| compound | symmetry | case | method | remark | magnetic moment per atom [μB per atom] | experiment |
|---|---|---|---|---|---|---|
| HfMoVTe₆ (hafnium molybdenum vanadium telluride) | P3m1, trigonal | - | optB88-vdW | - | 0.14 | - |
| L12 Fe₃Ge | - | spins 120° order | DFT (PBEsol) | - | 0.00 | Fe3Ge (cubic, Pm-3m): saturation moment per atom 1.65 μB |
| SrFe₂O₄ (strontium iron oxide) | Imma, orthorhombic | - | DFT (r2SCAN) | - | 0.00 | - |
| C₁₂H₂₀CoN₂O₁₂ | C2/m, monoclinic | - | rVV10 | - | 0.06 | - |
| Fe-Pt-Co-Pd compound Fe₈Pt₆CoPd | P1̄, triclinic | at 10 GPa | DFT (PBEsol) | - | 1.60 | - |
| V-Pt-Al compound VPtAl | P6₃/mmc, hexagonal | spins alternating (0001) planes | DFT (PBEsol) | doubtful | 0.00 | - |
| V₃FeAl₂C₂ (vanadium iron aluminum carbide) | P3m1, trigonal | +2% biaxial strain in the (0001) plane | DFT (PBEsol) | - | 0.22 | - |
| CaCoSb₂ (calcium cobalt antimonide) | P4/nmm, tetragonal | at 6 GPa | DFT (LDA) | - | 0.12 | - |
| Mn₂N (dimanganese nitride) | Pnnm, orthorhombic | +2% biaxial strain in the (001) plane, other dimensions held | DFT (r2SCAN) | - | 1.73 | - |
| Ca₂MgRhO₆ (calcium magnesium rhodium oxide) | R3̄, rhombohedral | -3.6% biaxial strain in the (0001) plane | DFT (PBEsol) | not the ground state | 0.00 | - |
| La2Rh4FeBi3 | P-4m2 | - | N12 | not the ground state | 0.29 | - |
| V3PO7 | R3m | spins parallel | hybrid DFT (HSE06) | - | 0.55 | - |
| Magnéli phase V₉O₁₇ | - | +0.75% biaxial strain in the (001) plane | r2SCAN-L | - | 0.42 | - |
| MnB (manganese monoboride) | I4₁/amd, tetragonal | at 10 GPa | DFT (PBEsol) | - | 0.67 | MnB (Pnma) at ambient pressure: saturation moment per atom 0.9153 μB (polycrystal, 96.2% dense, 5 K, SQUID magnetometry) |
| Mn2AgAl3 | P4/mmm | -3% uniaxial strain along [001] | DFT (r2SCAN) | - | 0.97 | - |
| NiWO₄ (nickel(II) tungstate) | P2/c, monoclinic | spins parallel | DFT (r2SCAN) | - | 0.33 | - |
| Mo-Ni compound MoNi₇ | Fm3̄m, cubic | - | PBEsol+SOC | - | 0.13 | - |
| PbTi₂ZrO₆ (lead titanium zirconium oxide) | Fm3̄m, cubic | at 8 GPa | DFT (r2SCAN) | doubtful | 0.18 | - |
| Mn5Ni | P63/mmc | - | DFT (LDA) | - | 0.54 | - |
| YUO₄ (yttrium uranium oxide) | P4/mmm, tetragonal | - | MGGAC | - | 0.17 | - |
| Ru-Ni-Co compound RuNiCo₆ | Pmm2, orthorhombic | - | DFT (r2SCAN) | - | 1.44 | - |
| Sr₂Cr₂O₅ (strontium chromium oxide) | Pmmm, orthorhombic | spins alternating (001) planes | optB86b-vdW | doubtful | 0.05 | - |
| PtVSSe₃ | P3m1, trigonal | - | r2SCAN+D3(BJ) | - | 0.20 | - |
| Zn₂GdSiGe | P4/nmm, tetragonal | - | DFT (PBEsol) | - | 1.39 | - |